Crystal & Space group & Case & Functional & Remark & V/N [Å³/atom] & experiment \\
\hline
Mg2HfZn3 & P4/mmm & - & PBEsol & - & 17.1 & - \\
SnI4 & P-43m & - & r2SCAN+D3(BJ) & - & 46.6 & SnI4 (Pa-3): volume = 46.07 Å³/atom (diffraction) \\
LiTiTe2 & P-3m1 & - & PBEsol & - & 22.3 & - \\
SiO2 & C2 & - & PBEsol & - & 17.2 & SiO2 (P3221): volume = 12.56 Å³/atom (diffraction) \\
Ga4SeSTe4 & P1 & - & r2SCAN & - & 29.9 & - \\
LiO8 & Cm & under 6 GPa pressure & PBEsol & - & 9.1 & - \\
La3CuSnSe7 & P63 & -4.5% [11-20] uniaxial strain & PET-MAD-S 1.6+D3(BJ) (machine-learned potential) & doubtful & 25.7 & - \\
Ti3ReAu2 & P4/mmm & - & PET-OMat-S (machine-learned potential) & - & 16.6 & - \\